First-principles data

Within DFT-HSE06, LaHfP₂ (R-3m, No. 166) (with the lattice vectors of SrHfP₂) is found to have a calculated E_gap of 0.00 eV.
Zr₂Te (P6₃/mmc, No. 194) (with the lattice vectors of Zr₂Se) was studied in DFT-HSE06, where its calculated E_gap equals 0.00 eV.
Within DFT-HSE06, matlockite-type BaFCl (P4/nmm) (+3.6% shear strain between [001] and [110]) is found to have a calculated E_gap of 6.78 eV.
Within DFT-HSE06, D019 Ni₃Sn (+1.6% biaxial strain parallel to (10-10), zero out-of-plane strain) is found to have a calculated E_gap of 0.00 eV. As measured, unstrained Ni3Sn (P63/mmc) has a band gap of 0 eV (metallic, no gap).
Within DFT-HSE06, Ce₂N₂Te (P-3m1, No. 164) is found to have a calculated E_gap of 0.96 eV.
Ag₂SiSe₃ (C2/c, No. 15) was studied in DFT-HSE06, where its calculated E_gap equals 1.08 eV.
NaScBi₂O₆ (R3, No. 146) was studied in SCAN0, where its calculated E_gap equals 2.60 eV.
Within HSE06+D3(BJ), TiTaS (P4/nmm, No. 129) is found to have a calculated E_gap of 0.00 eV.
Within LDA+U, ZnAlBSe₄ (I-4, No. 82) (with the lattice vectors of ZnAlBS₄) is found to have a calculated E_gap of 2.18 eV.
Within LDA (VWN), Zr5Co (P4/mmm) (on the lattice of Ti5Co) is found to have a calculated E_gap of 0.00 eV.
Within DFT-r2SCAN, Be₂Cd₂STe₃ (Pmm2, No. 25) (with the lattice vectors of Be₂Hg₂STe₃) is found to have a calculated E_gap of 1.53 eV.
HfWZn₄ (F-43m, No. 216) was studied in DFT-HSE06, where its calculated E_gap equals 0.00 eV.